Simulation summary

Calculations on InGa2BN4 in Cm, no. 8 with LAK yield a me* of 0.23 m_0.
With non-SCC DFTB+LJ (tight binding), we obtain for hexagonal boron nitride a calculated bandgap energy of 3.40 eV. Measurements on it find a band gap of 6.0 eV (hexagonal).
Calculations on HfSnO4 in Cmmm (-2.4% uniaxial strain along [100]) with PBEsol yield a strain energy per atom of 8.188 meV/atom and a tension-positive uniaxial stress of -8.643 GPa.
Calculations on Hf2ZrSiO8 in I-4m2, no. 119 (-1.5% biaxial strain in the (001) plane) with HSE06 yield a calculated bandgap energy of 5.82 eV.
Calculations on GaBNP in P-6m2, no. 187 (on the lattice of AlBNP) with optB88-vdW yield a calculated smallest valence-to-conduction band gap at the same k-point of 0.992 eV.
With PBEsol, we obtain for Pb7S5Te2 in C2/m, no. 12 a G_Hill of 29.44 GPa, a polycrystalline Young's modulus (Hill) of 74.56 GPa, a polycrystalline Poisson's ratio ν (Hill average) of 0.267, a longitudinal sound velocity vl (polycrystalline) of 3.406 km/s and an isotropic aggregate VS of 1.922 km/s.
Calculations on InAl2Sb3 in I-4m2, no. 119 with PBE0 yield a calculated smallest valence-to-conduction band gap at the same k-point of 2.044 eV.
With PBEsol, we obtain for ZrMnC in I-4m2 a DOS near EF (about ±0.2 eV) of 0.823 states/eV per atom, a spin polarization around the Fermi energy of 9.12 % and a maximum local spin moment of 2.064 Bohr magnetons.
With vdW-DF-C09, we obtain for In2BSb3 in P-3m1, no. 164 a calculated bandgap energy of 0.00 eV.
With SCAN, we obtain for TaRu3 in Pm-3m a DOS near EF (about ±0.2 eV) of 1.091 states/eV per atom and an average Fermi velocity of 4.854 10⁵ m/s.
Calculations on Ni4GeSi in Pmc21 (-1.6% biaxial strain in the (100) plane) with PBEsol yield a calculated bandgap energy of 0.00 eV.
Calculations on Rb3MoI6 in Fm-3m, no. 225 (at 15 GPa) with RPBE yield a net magnetic moment μ of 0.30 μ_B/atom.
Calculations on Y7GaN8 in P-6m2 with PBE (remark: doubtful: it includes the strain energy of another functional's geometry) yield a ΔHf of -1.41 eV/atom.
With HSE06@PBE, we obtain for MgZnO2 in R-3m (-2% biaxial strain in the (0001) plane) a calculated bandgap energy of 4.32 eV. When MgZnO2 (alloy, P63mc) is measured, the band gap is 4.5 eV (film).
With r2SCAN, we obtain for BaFe2TiO6 in R3, no. 146 a ΔHf of -2.44 eV/atom.
Calculations on nickel(II) tungstate (NiWO4) in P2/c, no. 13 (spins alternating (100) planes) with r2SCAN yield a maximum local spin moment of 1.648 Bohr magnetons and a ΔE relative to the ferromagnetic (FM) start of -16.39 meV per Ni atom. Measurements on NiWO4 (P2/c) find an ordered moment of 2.25 μB (single crystal, for Ni, single-crystal neutron diffraction).